DFT results

Cd3STe2 (Imm2), -3% (001) biaxial strain by r2SCAN+rVV10 → mean atomic volume 30.6 Å³ per atom
TiNb3Co7Cu (R3m), uniaxially strained by -3% along [11-20] by r2SCAN meta-GGA → mean atomic volume 12.3 Å³ per atom
Y5Ti3N8 (R-3m), uniaxially strained by +0.8% along [1-100] by r2SCAN meta-GGA → mean atomic volume 12.5 Å³ per atom
Ge2MgSSe2 (P-3m1) by B1WC → mean atomic volume 20.4 Å³ per atom
C7H4Cl2O (P2_1), +3% (001) biaxial strain by r2SCAN+D3(BJ) → mean atomic volume 12.6 Å³ per atom; vs experiment: unstrained C7H4Cl2O (P21): volume = 12.56 Å³/atom (120 K, diffraction)
Pd4Ag2ZnCd (P4/mmm) by PET-MAD-S 1.6 (machine-learned potential) → mean atomic volume 15.8 Å³ per atom
Sr2LiAuP2 (Pmm2) by DFT (PBEsol) → mean atomic volume 22.2 Å³ per atom
Ta3Nb2CrC6 (P3m1) by PET-OMat-S (machine-learned potential) → mean atomic volume 10.9 Å³ per atom
GeSnSTe (P4/mmm), external pressure of 2 GPa by PET-OMAD-S (machine-learned potential) → mean atomic volume 24.6 Å³ per atom
Hf5ZrO2 (C2) by DFT (PBEsol) → mean atomic volume 16.8 Å³ per atom
ZnC2N2S2 (C2/c) by r2SCAN meta-GGA → mean atomic volume 17.8 Å³ per atom
Rb2Sb2OSe3 (P1) by DFT (PBEsol) → mean atomic volume 32.8 Å³ per atom
K2CdCl4 (C2/m) by SevenNet-0+D3(BJ) (machine-learned potential) → mean atomic volume 27.1 Å³ per atom
Ru2PtPdNi4 (Pmm2) by MACE-MPA-0 (machine-learned potential) → mean atomic volume 13.0 Å³ per atom
β-Ge3N4 (P6_3/m), +1% (11-20) biaxial strain by DFT (PBEsol) → mean atomic volume 12.5 Å³ per atom
NbCu3Al8 (C222), external pressure of 12 GPa by r2SCAN meta-GGA → mean atomic volume 14.4 Å³ per atom
Hg2Ga2S3Te (Pm) by r2SCAN meta-GGA → mean atomic volume 25.8 Å³ per atom
Sr2BiI (R-3m) by rev-vdW-DF2 → mean atomic volume 41.1 Å³ per atom
Ag3PtGa3Ge2 (P-62m) by r2SCAN meta-GGA → mean atomic volume 17.7 Å³ per atom
Sc7P3 (P6_3mc) by HSE06 hybrid DFT → mean atomic volume 19.8 Å³ per atom
Rb2MgCaF6 (Fm-3m) by DFT (PBEsol) → mean atomic volume 15.2 Å³ per atom
Ru2FeAl (Fm-3m), +1.6% (110) biaxial strain by MACE-MPA-0 (machine-learned potential) (remark: not the ground state) → mean atomic volume 13.7 Å³ per atom
CoPtCu5 (Cm), -1% biaxial strain in the (001) plane by PET-OMat-S (machine-learned potential) → mean atomic volume 12.2 Å³ per atom
Al2Ti2O7 (Fd-3m) by CHGNet 0.3.0 (machine-learned potential) → mean atomic volume 10.0 Å³ per atom
YNaPb2S4 (P2/m) by HSE06 hybrid DFT → mean atomic volume 24.4 Å³ per atom
CdI2-type SiS2 by vdW-DF2 → mean atomic volume 20.3 Å³ per atom; vs experiment: SiS2 (I-42d): volume = 21.34 Å³/atom (diffraction)
TaSn2 (P6_422) by MACE-MPA-0 (machine-learned potential) → mean atomic volume 20.7 Å³ per atom; vs experiment: TaSn2 (Fddd): volume = 22.04 Å³/atom (diffraction)
HfZr7N8O4 (Imm2) by MACE-MPA-0 (machine-learned potential) → mean atomic volume 18.1 Å³ per atom
Al2TeO6 (P-31m), +1.5% biaxial strain in the (11-20) plane by HSE06 hybrid DFT → mean atomic volume 9.4 Å³ per atom
In2Al4As5Bi (P3m1), -0.75% (0001) biaxial strain by HSE06 hybrid DFT → mean atomic volume 25.7 Å³ per atom
CFN (I4mm) by PET-MAD-S 1.6+D3(BJ) (machine-learned potential) → mean atomic volume 16.2 Å³ per atom
SnZrS3Te (P3m1) by DFT-LDA → mean atomic volume 23.3 Å³ per atom